{"compound": "YCs2BiSeS3", "space_group": "Pm", "method": "HSE06+BSE", "n at 589 nm including e–h interaction": 2.908}
{"compound": "ScZrV2Bi2", "space_group": "I4mm", "method": "HSE12s", "average volume per atom [Å^3/atom]": 20}
{"compound": "Pt2Ag", "space_group": "I4/mmm", "method": "r2SCAN meta-GGA", "calculated band-gap energy [eV]": 0.0}
{"compound": "LiNi7", "space_group": "Fm-3m", "system": "lattice fixed to that of PtNi7", "method": "LDA (VWN)", "D(E) averaged from about 0.2 eV below to about 0.2 eV above EF [states/eV per atom]": 1.295, "spin polarisation of the electronic states near the Fermi level [%]": -66.65, "maximum local spin moment [μ_B]": 0.581}
{"compound": "SiC", "space_group": "P-6m2", "system": "at 4 GPa", "method": "GFN1-xTB (tight binding)", "average volume per atom [Å^3/atom]": 14, "experiment": "SiC (R3m) at ambient pressure: volume = 10.35 Å³/atom (diffraction)"}
{"compound": "chalcostibite copper antimony disulphide", "system": "-0.5% (001) biaxial strain", "method": "DFT (PBEsol)", "remark": "without LO-TO splitting", "highest phonon wavenumber at q = 0 (without LO–TO splitting) [1/cm]": 346, "experiment": "CuSbS2 (chalcostibite, Pnma): highest zone-centre phonon = 335 cm⁻¹ (film, Raman)"}
{"compound": "Be2SnZn2S5", "space_group": "Imm2", "method": "PET-OMat-S+D3(BJ) (machine-learned potential)", "remark": "without LO-TO splitting", "highest phonon wavenumber at q = 0 (without LO–TO splitting) [1/cm]": 603}
{"compound": "WPtNi2", "space_group": "I-4m2", "method": "r²SCAN+rVV10", "product of resistivity and electron mean free path in the ab plane [10⁻¹⁶ Ω m²]": 8.912, "ρ0λ along c [10⁻¹⁶ Ω m²]": 29.11}